Crystal; Space group; Case; Theory; Result; experiment
AlGeTe3; P-31m; -; r2SCAN+D4; cell volume per atom 30.1 Å³/atom; -
Sc3AlO6; R-3; -; HSE06; calculated direct band gap 6.34 eV; -
LuCu2; I4/mmm; -; r2SCAN; formation energy per atom -0.20 eV per atom; -
inverse spinel Zn2SnO4; Imma; -; r2SCANh; ε(0) 10.5; -
LiPt; No. 187; -; the Boltzmann equation for a metal (on r2SCAN's electron-phonon coupling, with PBEsol's spin-orbit correction); "electron λ_mfp (300 K, r2SCAN, any SOC correction applied) 22.2 nm; r2SCAN electron-phonon resistivity at 300 K, SOC-corrected where applicable 5.45 μΩ cm; ρ(300 K) for 8 nm × 8 nm wire (r2SCAN, SOC-corrected where applicable) 8.2 μΩ cm; Drude momentum relaxation time of electrons at 300 K in r2SCAN, with any spin-orbit coupling correction included 21.9 fs; resistivity anisotropy ρ_max/ρ_min 3.67; lowest principal resistivity ρ_min at 300 K (phonon scattering only) 4.13 μΩ cm"; -
NbN; P-62m; -; r2SCAN; bulk modulus K 300 GPa; NbN (hexagonal epsilon-NbN, P63/mmc): bulk modulus 360 GPa (powder, synchrotron XRD in diamond-anvil cell)
NaGd₂Te₃(103); No. 71; -; r2SCAN; workfunction 3.16 eV; -
Pb3Cu6ZnFe2S12; I-4; (114) surface; r2SCAN; specific surface energy 0.36 J/m²; -
CuHg₂AlTe₄; No. 82; -; r2SCAN; bulk modulus K 47 GPa; -
Ta₃Te₂; No. 139; -; r2SCAN; "superconducting gap variation over the Fermi surface (r2SCAN) 73 %; intrinsic coherence length ξ0 from r²SCAN 403 nm; intrinsic London penetration depth calculated with r²SCAN 59 nm; electron–phonon coupling constant times mean square phonon energy in r2SCAN 98 meV²; α²F-weighted log-average phonon energy from r2SCAN 11.6 meV"; -
GaAlO3; R-3; temperature: 300, mass of: Ga, mass: 50.9; Boltzmann equation in the hybrid HSE06, with Ga's mass set to 50.9; "relative coherence contribution to the lattice thermal conductivity at 300 K (BTE, HSE06, mass of one element modified) 2.73 %; relative contribution of four-phonon processes to the scattering of heat-carrying modes at 300 K, from the HSE06 Boltzmann transport equation with the atomic mass of one element modified 3.7 %; phonon mean free path at 50% cumulative lattice thermal conductivity at 300 K (BTE, HSE06, one element's mass changed) 50.5 nm; κ_lat(300 K) along the a axis from the BTE with HSE06 force constants and mass substitution on one element 17.03 W/(m K); b-axis lattice thermal conductivity κ_lat at 300 K with mass substitution on one element (HSE06, phonon BTE) 17.03 W/(m K); κph parallel to c at 300 K from the Peierls–Boltzmann equation at the HSE06 level, with one element assigned a different mass 19.32 W/(m K)"; -
Sc₂ZrN₃; No. 71; -; r2SCAN; "intrinsic coherence length ξ0 from r²SCAN 3729 nm; intrinsic London penetration depth calculated with r²SCAN 41 nm; electron–phonon coupling constant times mean square phonon energy in r2SCAN 891 meV²; α²F-weighted log-average phonon energy from r2SCAN 44.9 meV"; -
nickel tungstate; No. 14; -; HSE06; calculated band gap 1.73 eV; NiWO4 (wolframite, P2/c): band gap 2.97 eV
Y₃ZrPd₁₂; No. 123; -; r2SCAN; "density 10.05 g/cm³; ΔE vs. competing phases 1 meV per atom; cohesion energy 5.08 eV per atom; DOS(EF) 0.25 per eV per atom"; -
Hf₃SiN; No. 63; -; the Boltzmann equation for a metal (on r2SCAN's electron-phonon coupling, with PBEsol's spin-orbit correction); "electron λ_mfp (300 K, r2SCAN, any SOC correction applied) 6.5 nm; resistivity due to electron-phonon scattering at 300 K 31.58 μΩ cm; ρ(300 K) for 8 nm × 8 nm wire (r2SCAN, SOC-corrected where applicable) 25.5 μΩ cm; Drude momentum relaxation time of electrons at 300 K in r2SCAN, with any spin-orbit coupling correction included 13.4 fs; ratio of worst-direction to best-direction resistivity in r2SCAN, after any SOC correction 3.68; minimum over directions of the phonon-limited resistivity ρ at 300 K (r2SCAN, with SOC correction if any) 17.74 μΩ cm"; -
Ta₂ZnGa₂Al₃; No. 115; -; r2SCAN; "density 8.71 g/cm³; ΔE vs. competing phases 58 meV per atom; cohesion energy 4.49 eV per atom; DOS(EF) 0.23 per eV per atom"; -